DFT results

Within rev-vdW-DF2, ordered TiS1.25Se0.75 [P3m1, trigonal] (P3m1 order with 30% unlike pairs) (remark: doubtful: it includes the strain energy of another functional's geometry) is found to have a formation energy of -1.21 eV/atom.
Experimentally, MnCoSi (Pnma) has an ordered moment of 2.2 μB (powder, for Mn, neutron diffraction). MnCoSi [P63/mmc] was studied in SCAN, where its DOS near E_F (about ±0.2 eV) equals 0.605 states/eV per atom, its near-E_F spin polarization equals -29.05 % and its highest spin moment of any atom equals 2.913 μB.
Within PET-OMAD-S (machine-learned potential), HfTiMo2CN3 [P3m1, trigonal] (+3.6% uniaxial strain along [1-100], other dimensions held) is found to have an energy difference ΔE with respect to the unstrained lattice of 18.42 meV per atom and a uniaxial tensile stress (negative in compression) of 15.47 GPa.
Within MACE-MPA-0+D3(BJ) (machine-learned potential), Pd3Nb2Se8 [Pbam, orthorhombic] (-1.2% biaxial strain in the (010) plane) is found to have a volume per atom of 21.7 Å³ per atom.
PbTiO3 [Amm2] was studied in WC, where its calculated band gap equals 1.87 eV.
Within WC, Ge2ZnO3 [C2/m, monoclinic] is found to have a reciprocal of the direction-averaged inverse hole effective mass of 1.230 m₀.
W2CuNiAl8 [P4/mmm, tetragonal] was studied in DFT (PBEsol), where its volume per atom equals 17.3 Å³ per atom.
Within DFT (PBEsol), PdNi3Si4 [Pm, monoclinic] (-1.5% biaxial strain in the (001) plane) is found to have a calculated band gap of 0.00 eV.
ordered Ge0.5Si0.5O2 [F-43m, cubic] was studied in DFT (PBEsol), where its Hill shear modulus equals 41.01 GPa, its E_Hill equals 111.5 GPa, its c11 equals 159.6 GPa, its c12 equals 117.5 GPa and its c44 equals 63.92 GPa.
Measurements on unstrained MnCo2Si (L2_1 Heusler, Fm-3m) find a saturation moment per atom of 1.25 μB. Within WC, full-Heusler MnCo2Si (on the lattice of MnCo2Ge) is found to have a net magnetic moment μ of 1.25 μB/atom.
theta-Al2O3 (+0.8% uniaxial strain along [010]) was studied in BLYP+D3(BJ), where its m_e* equals 0.41 m₀.
ordered VSe0.5S0.5 [P-6m2, hexagonal] was studied in DFT (r2SCAN), where its DOS near E_F (about ±0.2 eV) equals 0.820 states/eV per atom and its Fermi-surface average of v_F equals 3.171 10⁵ m/s.
Within rigid-ion Morse (force field), BaAl2ZrO6 [P4/mmm] is found to have a c11 of 230.0 GPa, a c12 of 232.2 GPa, a c13 of 137.8 GPa, a c33 of 315.4 GPa and a c44 of 106.5 GPa.
Mn2Fe4HgGe [R-3m, rhombohedral] was studied in DFT (r2SCAN) (remark: not the ground state), where its net magnetic moment μ equals 1.98 μB/atom.
rutile SnO2 [P42/mnm] was studied in PET-OMat-S (machine-learned potential), where its lowest optical phonon frequency at Γ (imaginary shown as negative) equals 19.33 cm^-1.
Sc2InGaO6 [R3] was studied in hybrid DFT (HSE06), where its calculated band gap equals 5.45 eV.
Experiment gives Si3N4 (phase not stated) a Young's modulus of 290 GPa (ceramic, sintered). Experiment gives Si3N4 (β, P63/m) a shear modulus of 126 GPa (ceramic, isotropic polycrystal). Within BLYP, willemite-II Si3N4 is found to have a Hill shear modulus of 153.2 GPa, an E_Hill of 376.6 GPa and an energy per atom referenced to the P63/m structure of 106.8 meV per atom.
IF3 [Cmc21] (+4.5% shear strain between [001] and [010]) was studied in PET-OMat-S+D3(BJ) (machine-learned potential), where its energy difference ΔE with respect to the unstrained lattice equals 1.083 meV per atom and its tangential stress equals 0.481 GPa.
Within DFT (r2SCAN), CoAgAl5 [Cm, monoclinic] (remark: doubtful: it includes the strain energy of another functional's geometry) is found to have a formation energy of -0.08 eV/atom.
cubic PbZrO3 (started as Pm-3m) was studied in DFT-LDA (remark: doubtful: it includes the strain energy of another functional's geometry), where its formation energy equals -2.82 eV/atom.
H2CdSiO4 [Pm, monoclinic] was studied in MACE-MPA-0 (machine-learned potential), where its bulk modulus equals 125 GPa.
Within rev-vdW-DF2, CuSe [P4/nmm, tetragonal] is found to have a DOS near E_F (about ±0.2 eV) of 0.682 states/eV per atom and a Fermi-surface average of v_F of 4.744 10⁵ m/s.
In experiments on unstrained ThGa2 (I41/amd), a = 4.237, c = 14.67 Å (diffraction). Within DFT (r2SCAN), ThGa2 [I41/amd] (+0.8% biaxial strain in the (001) plane) is found to have a lattice parameter a of 4.302 Å, a c lattice constant of 14.55 Å, a calculated density of 9.164 g/cc, an average nearest-neighbour interatomic distance of 2.702 Å, a shortest Th–neighbor distance in the first coordination shell of 3.238 Å and a longest Th–neighbour distance in the first coordination sphere of 3.276 Å.
Within EAM (force field), ordered W0.125Mo0.875 [P2/m, monoclinic] is found to have a Hill shear modulus of 128.9 GPa and an E_Hill of 334.5 GPa.
La2NiZnSb4 [P-4m2] was studied in MACE-MPA-0 (machine-learned potential), where its lowest optical phonon frequency at Γ (imaginary shown as negative) equals -38.95 cm^-1.
In experiments on AlN (P63mc), the band gap is 6.23 eV (wurtzite). AlN was studied in PW91, where its calculated direct gap E_g,dir equals 4.097 eV.
elpasolite Cs2NaInCl6 was studied in DFT (PBE), where its volume per atom equals 31.0 Å³ per atom.
Within hybrid DFT (HSE06), Sn2GeSeTe2 [P3m1, trigonal] is found to have a calculated band gap of 0.61 eV.
Within DFT (r2SCAN), La3Sc [Imm2, orthorhombic] (+1.2% uniaxial strain along [010]) is found to have a lattice parameter a of 3.716 Å, a length of lattice vector b of 11.90 Å, a c lattice constant of 6.251 Å, a calculated density of 5.546 g/cc, an average nearest-neighbour interatomic distance of 3.498 Å and a shortest Sc–neighbor distance in the first coordination shell of 3.477 Å.
When CaFe2As2 (I4/mmm) is measured, a = 3.885 Å (tetragonal ThCr2Si2 type, 300 K, diffraction). collapsed tetragonal CaFe2As2 [I4/mmm] was studied in DFT (PBEsol), where its lattice parameter a equals 3.936 Å, its c lattice constant equals 10.20 Å, its calculated density equals 6.341 g/cc, its average nearest-neighbour interatomic distance equals 2.448 Å, its shortest As–neighbor distance in the first coordination shell equals 2.282 Å and its longest As–neighbour distance in the first coordination sphere equals 2.282 Å.
Within PET-MAD-S 1.6 (machine-learned potential), Rb2SnI6 [Fm-3m, cubic] (+2.4% biaxial strain in the (001) plane, other dimensions held) is found to have an energy difference ΔE with respect to the unstrained lattice of 3.259 meV per atom and a half-trace of the in-plane stress tensor (compression negative) of 0.469 GPa.
When TiSe2O6 (P21/c) is measured, the volume is 13.75 Å³/atom (diffraction). Within SevenNet-0 (machine-learned potential), TiSe2O6 [P21/c, monoclinic] is found to have a volume per atom of 15.2 Å³ per atom.